* FeGe2As [R3m]: DFT (r2SCAN) cell volume per atom 22.4 Å3/atom
* CuFeO2 [Pnma]: hybrid DFT (HSE06) cell volume per atom 13.4 Å3/atom [experimental value: CuFeO2 (R-3m): volume = 11.41 Å³/atom (diffraction)]
* Al₃CO₂ [R3̄m, rhombohedral]: r2SCAN+rVV10 cell volume per atom 11.0 Å3/atom
* Ru₃Ba₂O₈ [C2/m, monoclinic]: DFT (r2SCAN) cell volume per atom 15.0 Å3/atom
* AuFeSr₂S₄ [Pm, monoclinic]: DFT (r2SCAN) cell volume per atom 24.0 Å3/atom
* CsCl-type CdO: DFT (r2SCAN) cell volume per atom 12.1 Å3/atom [experimental value: CdO (Fm-3m): volume = 12.94 Å³/atom (diffraction)]
* Hg₂GeSe₄ [Fd3̄m, cubic]: r2SCAN+rVV10 cell volume per atom 25.4 Å3/atom [experimental value: Hg2GeSe4 (I-4): volume = 25.93 Å³/atom (diffraction)]
* TiYN [Cmm2, orthorhombic]: DFT (r2SCAN) cell volume per atom 16.3 Å3/atom
* Sb₂Te₂S [R3̄m, rhombohedral]: vdW-DF3-opt2 cell volume per atom 29.8 Å3/atom
* Co₈Cu₉Se₁₆ [I4̄2m, tetragonal]: DFT (r2SCAN) cell volume per atom 20.2 Å3/atom
* TiCaP₂O₆ [P1̄, triclinic]: r2SCAN+U cell volume per atom 12.9 Å3/atom
* MoCuCsS₄ [I4̄, tetragonal]: DFT (r2SCAN) cell volume per atom 27.2 Å3/atom